{"compound": "RbTlSe3", "space_group": "Cmc21", "method": "HSE", "theoretical minimum vertical gap between the valence and conduction bands [eV]": 1.23, "theoretical band gap including spin-orbit coupling [eV]": 1.19}
{"compound": "Sr3Cu2Sc2O5S2", "space_group": "I4/mmm", "method": "HSE", "theoretical minimum vertical gap between the valence and conduction bands [eV]": 3.19, "experimental value": "optical gap = 3.1 eV (at an unstated temperature)"}